Simulation summary

When KHf₁₂B₁₆Bi₇ [R3m] is calculated with r²SCAN+rVV10 (remark: the magnetic order is undecided), the magnetic moment is 0.03 μB per atom. We ran r2SCAN meta-GGA on ScCuGe(112̄0) [P6̄2m] and found that its surface energy is 1.71 J/m². When Al₃Mo₈N₁₆(011̄5) [R3̄m] is calculated with r2SCAN meta-GGA, the work function is 4.39 eV. We ran r2SCAN meta-GGA on Ni₂ZnGe₃ [R3̄m] and found that its density is 7.49 g/cm³, its energy above competing phases is 26 meV/atom, its cohesive energy is 3.90 eV/atom and its states at Fermi level is 0.32 per eV per atom. We ran r2SCAN meta-GGA on LuCoSi [Pnma] and found that its volume is 15.7 Å³ per atom. When an interstitial H atom in Pb₄CdTe₅ [I4/m] is calculated with r²SCAN+rVV10, the volume that one added H atom takes up is 9.2 Å³ and the change of the cell's net moment with one H atom added is 0.00 μB. When LuFeO3 (Pnma) is measured, the optical gap is 2.06 eV (taking the gap as direct, at an unstated temperature, from a Tauc plot of absorbance, on a powder) and the optical gap is 2.06 eV (orthorhombic perovskite, powder, UV-visible absorbance). When o-LuFeO₃ is calculated with HSE06 hybrid DFT, the theoretical least direct gap is 3.68 eV and the theoretical band gap with spin-orbit coupling is 3.68 eV. When Nd₂Ni₂Al [Immm] is calculated with r2SCAN meta-GGA, the bulk modulus is 84 GPa. We ran r2SCAN meta-GGA on Ni6Rh3Sb7Te5 [P31m] and found that its formation energy is -0.32 eV per atom. We ran r2SCAN meta-GGA on AgCuHgSiSe₄ [I4̄] and found that its density is 6.18 g/cm³, its energy above competing phases is 8 meV/atom and its cohesive energy is 3.08 eV/atom. When Ba4AcIn2SnO10 [P4/mmm] is calculated with DFT (PBEsol), the density is 7.04 g/cm³, the energy above competing phases is 37 meV/atom and the states at Fermi level is 0.07 per eV per atom. We ran r2SCAN meta-GGA on Ga₂ZrSe₂S₂ [R3m] and found that its shear modulus is 17 GPa and its Young's modulus is 42 GPa. When Mg₃WO₆ [R3] is calculated with r2SCAN meta-GGA, the bulk modulus is 157 GPa. We ran DD-RSH-CAM with spin-orbit coupling on HgAl₂SiO₆ [C2] and found that its theoretical excess of the least direct gap over the band gap by DD-RSH-CAM is 0.08 eV. We ran G₀W₀@r²SCAN on PdSiB₂O₆ [I4̄2d] (start: r²SCAN) and found that its least direct gap by G0W0 from r2SCAN is 4.69 eV and its excess of the least direct gap over the band gap by G0W0 from r2SCAN is 0.05 eV. When Tl₂WO₄(011) [P2₁2₁2₁] is calculated with r²SCAN+rVV10, the surface energy is 0.31 J/m².